QSGW with the vertex run on α-Al4SiC4 finished: vertex-corrected QSGW band gap = 2.59 eV, smallest direct gap in vertex-corrected quasiparticle self-consistent GW = 3.28 eV; vs expt.: band gap = 2.5 eV (hexagonal wurtzite-type Al4SiC4, phase modulated spectroscopic ellipsometry), smallest direct gap = 3.2 eV (hexagonal wurtzite-type Al4SiC4, phase modulated spectroscopic ellipsometry)
QSGW with the vertex run on cubic Sc4C3 (#220) finished: vertex-corrected QSGW band gap = 1.08 eV, smallest direct gap in vertex-corrected quasiparticle self-consistent GW = 1.08 eV
QSGW with the vertex run on SrZn2As2 (P-3m1) finished: vertex-corrected QSGW band gap = 1.51 eV, smallest direct gap in vertex-corrected quasiparticle self-consistent GW = 1.51 eV
QSGW with the vertex run on tetragonal Ba3Hf2O7 (#139) finished: vertex-corrected QSGW band gap = 6.75 eV, smallest direct gap in vertex-corrected quasiparticle self-consistent GW = 6.86 eV